## orthorhombic Mn5FeP3 (Ama2, #40)
DFT (PBE) results
largest atomic moment: 2.77 μB
magnetisation: 0.39 T
size of the spin polarisation at Fermi level: 17 %
lead of parallel spins over the best other order: -8 meV per magnetic atom

## ZrIn4 (Cmcm)
DFT (r2SCAN) results
volume: 23.0 Å³/atom

## Y3GaTe6 (Fdd2)
r²SCAN+rVV10 results
net moment: 0.00 μB/atom

## hexagonal NbVB4 (P6/mmm, #191)
DFT (r2SCAN) results
density: 6.09 g/cm³
energy above competing phases: 12 meV/atom
cohesive energy: 6.73 eV/atom
states at Fermi level: 0.37 per eV per atom

## tetragonal Sr2Mn2As2O (P-4m2, #115)
DFT (r2SCAN) results
energy of formation: -1.44 eV/atom

## orthorhombic Ti2Pd3 (Cmcm, #63)
DFT (PBE) results
net moment: 0.00 μB/atom

## trigonal K3NaCr2O8 (P-3m1, #164)
DFT (PBE) results
volume: 16.7 Å³/atom
expt.: volume = 15.97 Å³/atom (diffraction)

## monoclinic Ba3Pd8Ge8 (C2, #5), spin-restricted
DFT (r2SCAN) results
volume: 19.7 Å³/atom

## tetragonal CsRbNa2O2 (P4mm, #99)
DFT (r2SCAN) results
energy of formation: -1.21 eV/atom

## Si(CN2)2 (P-4n2)
DFT (PBE) results
density: 1.27 g/cm³
cohesive energy: 6.08 eV/atom

## monoclinic Mn3Sb2S6 (C2, #5), transition: Néel
r²SCAN+rVV10 fit to orders results
Curie-Weiss temperature by the fit to orders: -1064 K

## monoclinic MnRhIr2Si2 (P21/m, #11)
DFT (r2SCAN) results
shear modulus: 72 GPa
Young's modulus: 194 GPa